{"compound": "Li2TaNbO6", "space_group": "Fm-3m", "method": "PBE", "remark": "without LO-TO splitting", "highest phonon wavenumber at q = 0 (without LO–TO splitting) [cm^-1]": 953}
{"compound": "Ga4Te2SeS", "space_group": "P3m1, No. 156", "system": "(0001) plane strained biaxially by +2.4%, remaining dimensions unchanged", "method": "PET-MAD-S 1.6+D3(BJ) (machine-learned potential)", "lowest Γ-point phonon frequency excluding acoustic modes (imaginary reported as negative) [cm^-1]": 19.11}
{"compound": "Cu3GaN", "space_group": "Pm-3m, No. 221", "system": "external pressure of 7.5 GPa", "method": "PBEsol", "DOS within ~0.2 eV of EF [states/eV per atom]": 0.362}
{"compound": "SnHfS2Se2", "system": "2D sheet", "method": "PBEsol", "remark": "doubtful", "work function [eV]": 6.23}
{"compound": "CdZn6Se3Te4", "space_group": "R3m, No. 160", "method": "r2SCAN", "orientationally averaged effective hole mass (harmonic average) [mₑ]": 0.338}
{"compound": "FeSb", "space_group": "P6_3/mmc, No. 194", "method": "MACE-MPA-0 (machine-learned potential)", "remark": "not the ground state", "cell volume per atom [Å3/atom]": 17.7}
{"compound": "Pt2AgCu5", "space_group": "Cmmm, No. 65", "system": "(010) biaxial strain, ε = -0.75%", "method": "PBE", "remark": "doubtful", "DOS within ~0.2 eV of EF [states/eV per atom]": 0.369}
{"compound": "TiTaNbCo9", "space_group": "P4mm, No. 99", "system": "(100) biaxial strain, ε = -0.8%", "method": "MACE-MPA-0 (machine-learned potential)", "cell volume per atom [Å3/atom]": 11.9}
{"compound": "GaAl3Sb2As2", "space_group": "Pm, No. 6", "system": "uniaxial strain ε = -1% along [010]", "method": "r2SCAN", "d_max from As to its first coordination shell [angstrom]": 2.497, "mean lateral strain ε_lat [%]": 0.226}
{"compound": "Hf2NbNiSi4", "space_group": "Pm", "method": "PET-OMat-S (machine-learned potential)", "E_f [eV/atom]": -0.50}
{"compound": "Sc2InN3", "space_group": "Immm", "method": "PBEsol", "G_Hill [GPa]": 127.4, "VRH Young's modulus [GPa]": 315.3}
{"compound": "HfWO5", "space_group": "Pm, No. 6", "method": "revTPSS", "theoretical min. direct gap [eV]": 0.651}
{"compound": "InGa2Sb3", "space_group": "I-4m2, No. 119", "method": "LDA", "bulk elastic modulus [GPa]": 52}
{"compound": "Au6HgSn", "space_group": "R-3m", "method": "SevenNet-l3i5 (machine-learned potential)", "E_f [eV/atom]": 0.01}
{"compound": "TiO2", "space_group": "P2_1/c, No. 14", "system": "fixed HfO2 cell", "method": "HSE06", "remark": "doubtful: a control may not isolate what it is meant to, or may not be quite as described", "theoretical min. direct gap [eV]": 4.184, "expt.": "unstrained TiO2 (anatase, I41/amd): smallest direct gap = 3.5 eV"}
{"compound": "InAlP2", "space_group": "P-4m2, No. 115", "system": "(001) biaxial strain, ε = +1.6%", "method": "r2SCAN", "E_strain [meV per atom]": 4.073, "average in-plane normal stress (+ tensile, − compressive) [GPa]": 1.747}
{"compound": "CsGeI3", "space_group": "R3m", "system": "-1% biaxial strain in the (11-20) plane", "method": "HSE06@PBE", "theoretical min. direct gap [eV]": 0.980, "expt.": "unstrained CsGeI3 (R3m): band gap = 1.74 eV (300 K, band-edge photoluminescence peak)"}
{"compound": "B31 NiSi", "system": "uniaxial strain ε = +1% along [010]", "method": "WC", "DOS within ~0.2 eV of EF [states/eV per atom]": 0.252}
{"compound": "BiPFe2O6", "space_group": "R3m, No. 160", "system": "spin-restricted", "method": "r2SCAN", "remark": "doubtful: it includes the strain energy of another functional's geometry", "energy difference E − E(FM start) [meV per Fe atom]": 1060}
{"compound": "MoRe6Co", "space_group": "P-6m2", "method": "PBEsol", "cell volume per atom [Å3/atom]": 14.1}
{"compound": "rutile HfO2", "method": "PBE", "remark": "doubtful", "bulk elastic modulus [GPa]": 213, "expt.": "HfO2 (PbCl2 type, Pnma): bulk modulus = 340 GPa"}
{"compound": "CaMgHfGe2", "space_group": "Cmmm, No. 65", "system": "(001) biaxial strain, ε = -1%", "method": "MACE-MPA-0 (machine-learned potential)", "cell volume per atom [Å3/atom]": 20.7}
{"compound": "Al8P5As3", "space_group": "Pm, No. 6", "method": "PBE", "theoretical min. direct gap [eV]": 1.744}
{"compound": "SnSTe", "space_group": "F-43m, No. 216", "method": "PW91", "DOS within ~0.4 eV of EF [states/eV per atom]": 0.337}
{"compound": "AgIn", "space_group": "P3m1, No. 156", "method": "PBE", "remark": "doubtful: the k-mesh, or the interpolation on it, may be too coarse", "DOS within ~0.2 eV of EF [states/eV per atom]": 0.340}
{"compound": "NbTiGe2", "space_group": "Cmmm, No. 65", "method": "PBE", "DOS within ~0.2 eV of EF [states/eV per atom]": 0.545, "average band velocity magnitude at EF [10⁵ m/s]": 3.972}
{"compound": "WMoSe2Te2", "space_group": "P-6m2", "method": "LDA", "orientationally averaged effective hole mass (harmonic average) [mₑ]": 0.589}
{"compound": "InBN2", "space_group": "P-4m2", "method": "LDA", "cell volume per atom [Å3/atom]": 9.6}
{"compound": "CdI2-type MgI2", "space_group": "P-3m1, No. 164", "method": "r²SCAN+D3(BJ)", "theoretical min. direct gap [eV]": 4.623}
{"compound": "WC", "space_group": "Fm-3m, No. 225", "method": "r²SCAN+SOC", "DOS within ~0.2 eV of EF [states/eV per atom]": 0.530}
{"compound": "EuCo2Al9", "space_group": "P6/mmm, No. 191", "method": "PBE", "cell volume per atom [Å3/atom]": 17.4, "expt.": "volume = 17.40 Å³/atom (293 K, diffraction)"}
{"compound": "In2PAs", "space_group": "P-4m2, No. 115", "method": "LDA", "remark": "doubtful: the gap is so narrow that the bands may be crossed or inverted", "theoretical min. direct gap [eV]": 0.087}